formula; space group; system; functional; remark; result; lab value
CoSi; Pnma; +1.2% biaxial strain in the (001) plane; DFT-HSE06; without LO-TO splitting; highest optical phonon frequency at Γ 423 cm^-1; unstrained CoSi (B20 cubic, P213): highest zone-centre phonon = 423.4 cm⁻¹ (single crystal, 40 K, inelastic neutron scattering)
yttrium orthovanadate; I41/amd; -; TM; -; volume 13.4 A^3/atom; volume = 13.28 Å³/atom (diffraction)
AgCuAl2O4; P-6m2; -1% biaxial strain in the (0001) plane; rMS-RPBEl; -; volume 10.6 A^3/atom; -
SrPd2Sn2; I4/mmm; -; PET-OMAD-S (machine-learned potential); -; ΔH_f -0.70 eV per atom; -
WTi3N4; Pmm2; -; MACE-MPA-0 (machine-learned potential); without LO-TO splitting; highest optical phonon frequency at Γ 532 cm^-1; -
ScAlSb2S6; R3m; -; PET-OMAD-S+D3(BJ) (machine-learned potential); doubtful: the cell is unstable against strain in DFT; "shear modulus (VRH average) 22.52 GPa; VRH Young's modulus 58.60 GPa; C11 91.95 GPa; C12 49.24 GPa; C13 25.39 GPa; C33 69.77 GPa"; -
TaNiB4; Cmmm; -; DFT-PBEsol; -; ΔH_f -0.32 eV per atom; -
AgCd2InS4; I-42m; external pressure of 1.5 GPa; TASK; -; calculated minimum vertical band gap 2.034 eV; -
ordered Sn0.625Si0.375; P-43m; -; DFT-PBEsol; -; "shear modulus (VRH average) 31.79 GPa; VRH Young's modulus 79.91 GPa; C11 85.74 GPa; C12 39.31 GPa; C44 39.23 GPa; Hill-averaged Poisson ratio 0.257"; -
yttrium monoxide; P63/mmc; -; DFT-r2SCAN; doubtful; average electron speed at the Fermi level 3.664 10⁵ m/s; -
L12 CrPt3; Pm-3m; +1.5% isotropic strain within the (001) plane; DFT-PBEsol; -; magnetic moment per atom 0.66 Bohr magnetons per atom; CrPt3 (Pm-3m): net moment = 0.63 μB/atom (from the magnetisation, on an annealed alloy)
geikielite (MgTiO3); R-3; -2.4% uniaxial strain along [1-100]; AM05; -; volume 10.2 A^3/atom; unstrained MgTiO3 (R-3): volume = 10.26 Å³/atom (diffraction)
Hf2Ge; I4/mcm; ε_[110] = -1%, uniaxial; DFT-r2SCAN; -; calculated band-gap energy 0.00 eV; unstrained Hf2Ge (I4/mcm): band gap = 0 eV (metallic, no gap)
Ba2YAgO4; P4/mmm; -; DFT-r2SCAN; -; ΔH_f -2.67 eV per atom; -
K2PdH2; I4/mmm; -; DFT-HSE06; -; calculated minimum vertical band gap 2.000 eV; -
ZnCdSn2P2As2; C2; ε_[001] = +2%, uniaxial; optB88-vdW; -; calculated band-gap energy 0.00 eV; -